DFT results

crystal & symmetry & system & theory & remark & result & expt. \\
\hline
La$_3$Au$_3$BiSb$_3$ & R3m & - & hybrid DFT (HSE06) & - & formation energy -0.92 eV per atom & - \\
HgGeF$_6$ & P4$_2$/m & carriers: electrons & hybrid DFT (HSE06) & - & least vertical distance from the electrons' band to the next, near its edge, in HSE06 1.99 eV; least vertical distance from the electrons' band to the next, near its edge, in HSE06, up to 5 eV 1.99 eV & - \\
NbMo$_2$Al & Fm-3m & - & DFT (r2SCAN) & - & volume 15.9 Å³ per atom & - \\
Ti$_2$VW & F-43m & - & DFT (r2SCAN) & - & density 8.72 g/cm³; energy above competing phases 75 meV/atom; cohesive energy 5.47 eV/atom; states at Fermi level 1.20 per eV per atom & - \\
gamma-Fe2SiO4 & Fd-3m & - & r2SCAN+U & - & volume 10.0 Å³ per atom & volume = 9.98 Å³/atom (293 K, diffraction) \\
Cu$_4$Zn$_3$Al & Im-3m & - & DFT (r2SCAN) & - & volume 12.5 Å³ per atom & - \\
Si$_6$As$_8$Se$_3$ & P3m1 & - & r2SCAN+D4 & - & net magnetic moment 0.00 μB per atom & - \\
OsGeSi & P4mm & - & DFT-PBEsol & - & bulk modulus 177 GPa & - \\
NaTi2SbO6 & R3 & - & DFT (r2SCAN) & - & formation energy -2.63 eV per atom & - \\
Y$_3$GaC & Pm-3m & - & DFT (LDA) & - & net magnetic moment 0.00 μB per atom & - \\
Cr$_4$Al & R-3m & temperature: 300 & Boltzmann equation in r2SCAN & without scattering by spins & mean lattice thermal conductivity in r2SCAN at 300 K 50.4 W/(m K); lattice thermal conductivity in its worst direction at 300 K by the Boltzmann equation in r2SCAN 48.74 W/(m K); ratio of the best direction's lattice thermal conductivity to the worst's at 300 K by the Boltzmann equation in r2SCAN 1.05 & - \\
AgAuInGaTe$_3$Se & P1 & temperature: 300 & Boltzmann equation in PET-MAD, on a structure that the potential relaxed and DFT didn't & - & share of the lattice thermal conductivity that is tunnelling between modes at 300 K by the Boltzmann equation in a learned potential 20.42 %; share of the heat-carrying phonons' scattering that is by four-phonon collisions at 300 K by the Boltzmann equation in a learned potential 21.8 %; free path beyond which half of the heat is carried at 300 K by the Boltzmann equation in a learned potential 13.5 nm; lattice thermal conductivity along a at 300 K by the Boltzmann equation in a learned potential 0.41 W/(m K); lattice thermal conductivity along b at 300 K by the Boltzmann equation in a learned potential 0.45 W/(m K); lattice thermal conductivity along c at 300 K by the Boltzmann equation in a learned potential 0.43 W/(m K) & - \\
Li2SnSe2Cl2 & R-3m & neutral Se vacancy, Se-rich & DFT (r2SCAN) & - & formation energy 1.44 eV & - \\
Hf2CBi & R-3m & - & DFT (r2SCAN) & - & bulk modulus 131 GPa & - \\
Ti$_2$Nb$_3$MoC$_6$ & C2/m & - & DFT (r2SCAN) & - & net magnetic moment 0.00 μB per atom & - \\
Cs$_4$SiTe$_4$ & P-43n & temperature: 300 & r2SCAN+rVV10 & - & lattice thermal conductivity in its best direction at 300 K by the Boltzmann equation in r2SCAN 0.38 W/(m K); mean lattice thermal conductivity with one isotope of each element at 300 K by the Boltzmann equation in r2SCAN 0.38 W/(m K); share of the heat-carrying phonons' scattering that is by four-phonon collisions at 300 K by the Boltzmann equation in r2SCAN 7.2 %; free path beyond which half of the heat is carried at 300 K by the Boltzmann equation in r2SCAN 15.0 nm; lattice thermal conductivity along a at 300 K by the Boltzmann equation in r2SCAN 0.38 W/(m K); lattice thermal conductivity along b at 300 K by the Boltzmann equation in r2SCAN 0.38 W/(m K) & - \\
BiSF & P4/nmm & - & DFT-PBEsol & - & net magnetic moment 0.00 μB per atom & - \\
Te8Se & C2 & temperature: 300 & Boltzmann equation in r2SCAN+rVV10 & - & mean lattice thermal conductivity at 300 K by the Boltzmann equation in r2SCAN 1.19 W/(m K); lattice thermal conductivity in its worst direction at 300 K by the Boltzmann equation in r2SCAN 0.91 W/(m K); ratio of the best direction's lattice thermal conductivity to the worst's at 300 K by the Boltzmann equation in r2SCAN 1.90; mean width of the phonons, as a share of their frequency, at 300 K by the Boltzmann equation in r2SCAN 2.33 %; share of the lattice thermal conductivity that is tunnelling between modes at 300 K by the Boltzmann equation in r2SCAN 8.34 % & - \\
orthorhombic Ca2Si & Pnma & (210) surface & DFT (r2SCAN) & - & surface energy 0.82 J/m² & - \\
BeCdSi2P4 & I-4 & - & DFT (r2SCAN) & - & lattice thermal conductivity in its best direction at 300 K by the Boltzmann equation in r2SCAN 20.63 W/(m K); mean lattice thermal conductivity with one isotope of each element at 300 K by the Boltzmann equation in r2SCAN 21.25 W/(m K); share of the heat-carrying phonons' scattering that is by four-phonon collisions at 300 K by the Boltzmann equation in r2SCAN 6.0 %; free path beyond which half of the heat is carried at 300 K by the Boltzmann equation in r2SCAN 232.5 nm; lattice thermal conductivity along a at 300 K by the Boltzmann equation in r2SCAN 20.63 W/(m K); lattice thermal conductivity along b at 300 K by the Boltzmann equation in r2SCAN 20.63 W/(m K) & - \\
NaYCd2Te2Se2 & R-3m & - & r2SCAN+rVV10 & - & formation energy -1.18 eV per atom & - \\
Os$_4$Ga$_2$Al$_2$Ge$_3$ & P-4c2 & - & hybrid DFT (HSE06) & - & calculated least direct gap 1.47 eV & - \\
Li3LaAt6 & C2/m & wavelength: 193 & HSE06 with independent particles & - & absorption coefficient at 193 nm on HSE06's bands 101.52 per μm; electronic permittivity by independent particles on HSE06's bands 4.75; Abbe number on HSE06's bands 14.5 & - \\
Hg2CdZnBr8 & R3m & - & hybrid DFT (HSE06) & - & calculated band gap 2.95 eV & - \\
CaMo5O8 & P21/c & - & DFT (r2SCAN) & - & net magnetic moment 0.00 μB per atom & - \\
(BF3)(SOF2)(CF4)2 & P1 & gap: G0W0 & the Bethe-Salpeter equation (on r2SCAN's bands) & - & binding energy of the lowest singlet exciton by the Bethe-Salpeter equation 5.122 eV; height of the first bright exciton above the lowest singlet 0.000 meV; separation of the lowest singlet from the first that isn't dark 0.000 meV; total oscillator strength of the first bright exciton 0.12 per nm³; best-polarised oscillator strength of the first bright exciton 0.4 per nm³; height of the lowest singlet exciton above the lowest triplet 1346.0 meV & - \\
K2LiVO4 & P21/c & - & DFT-PBEsol & - & formation energy -2.28 eV per atom & - \\
hexagonal perovskite Ba$_5$Ta$_4$O$_{15}$ & - & - & DFT (r2SCAN) & - & shear modulus 67 GPa; Young's modulus 172 GPa & - \\
MgW3O8 & P-1 & - & DFT (r2SCAN) & - & formation energy -2.33 eV per atom & - \\
CsTlZnSiTe$_4$ & C2/c & temperature: 300 & Boltzmann equation in PET-MAD, on a structure that the potential relaxed and DFT didn't & - & mean lattice thermal conductivity at 300 K by the Boltzmann equation in a learned potential 0.22 W/(m K); lattice thermal conductivity in its best direction at 300 K by the Boltzmann equation in a learned potential 0.25 W/(m K); lattice thermal conductivity in its worst direction at 300 K by the Boltzmann equation in a learned potential 0.18 W/(m K); ratio of the best direction's lattice thermal conductivity to the worst's at 300 K by the Boltzmann equation in a learned potential 1.36; mean lattice thermal conductivity with one isotope of each element at 300 K by the Boltzmann equation in a learned potential 0.22 W/(m K); mean width of the phonons, as a share of their frequency, at 300 K by the Boltzmann equation in a learned potential 5.61 % & - \\
vanadium(II) sulfide & Pmmn & - & DFT (r2SCAN) & - & shear modulus 62 GPa; Young's modulus 151 GPa & - \\
beryllium selenate & P3$_1$21 & - & r2SCAN+rVV10 & - & lattice thermal conductivity in its best direction at 300 K by the Boltzmann equation in r2SCAN 9.91 W/(m K) & - \\